Computed values

PET-OMat-S (machine-learned potential) run on LaPt₄Al₃ (space group R-3m), Sn_Al defect (8-fold site), site fraction 1/21 finished: substitution energy = 2.32 eV
r2SCAN+SOC run on ZrPd6Ga (space group P4/mmm), In substituting for Pd (next to 2 Ga, 8 Pd and 2 Zr), 1 in 24 finished: N(E) within ~0.4 eV of E_F = 0.190 states/eV per atom
MS2 run on Sr₂SbBr (space group R-3m) finished: theoretical max. energy gap near E_F = 1.336 eV, theoretical E_LUMO − E_HOMO = 1.336 eV
PBEsol run on Na₂CdGeO₄(100) (space group I-4), 10.3 Å thick layer finished: E_vac − E_CBM = 4.34 eV
TM run on HfZr₅Si₃ (space group Amm2) finished: V/N = 19.3 Å3/atom
HSE06+D3(BJ) run on HgVO₃ (space group P-1) finished: theoretical E_g (direct) = 3.111 eV
r2SCAN run on Mg₂Pt₉Ni (space group P4/mmm), Zn_Mg defect, site fraction 1/8 finished: N(E) within ~0.4 eV of E_F = 0.843 states/eV per atom, spin polarisation near the Fermi level = -13.54 %
r2SCAN run on CaPt₂In (space group P6₃/mmc), Zr_Ca defect, site fraction 1/8 finished: unit-cell parameter a = 4.548 Å, c-axis lattice parameter = 8.998 Å, average nearest-neighbor distance at the 8-coordinate dopant site = 2.894 Å, change in cell volume per atom = -0.803 %
PBEsol run on Ta₄Rh₅(100) (space group I4/mmm), 12.6 Å thick layer finished: E_vac − E_F = 4.37 eV
HSE06 run on Sc5Sn2Sb (space group I4/mcm), neutral Sc vacancy (14-fold site), 32-atom cell (remark: doubtful: the average over energy may be far from the value at the Fermi level itself, and can even change the other way) finished: N(E) within ~0.4 eV of E_F = 0.726 states/eV per atom
HSE06+D3(BJ) run on tetradymite-type Sb₂SeTe₂, Ag_Sb defect, site fraction 1/14 (remark: doubtful: the k-mesh, or the interpolation on it, may be too coarse) finished: theoretical max. energy gap near E_F = 0.410 eV; vs measured: undoped Sb2SeTe2 (R-3m): band gap = 0.34 eV (296 K, optical transmission)
PBEsol+D3(BJ) run on BiTe2 (space group C2/m), sheet, 2 layers finished: CBM effective mass = 0.30 m0
r2SCAN run on AuTaS₃ (space group Cmcm) finished: V/N = 18.6 Å3/atom
PBEsol run on TaRhNi₂ (space group P4/mmm) finished: N(E) within ~0.4 eV of E_F = 0.513 states/eV per atom, G_H = 127.4 GPa, isotropic Young's modulus in the Voigt–Reuss–Hill (VRH) scheme = 328.4 GPa, Poisson's ratio from the Hill-averaged bulk and shear moduli = 0.289, polycrystalline longitudinal sound velocity = 5.730 km/s, polycrystalline transverse sound velocity = 3.120 km/s
MS1 run on NbNiAl₂ (space group I-4m2) (remark: doubtful: it includes the strain energy of another functional's geometry) finished: ΔH_f = -0.27 eV per atom
PBEsol run on rutile MoO₂(101), 10.4 Å thick layer (remark: doubtful: differences from other cells or methods may come from unequal k-meshes, smearings or other settings) finished: maximum site-projected spin moment = 1.164 μ_B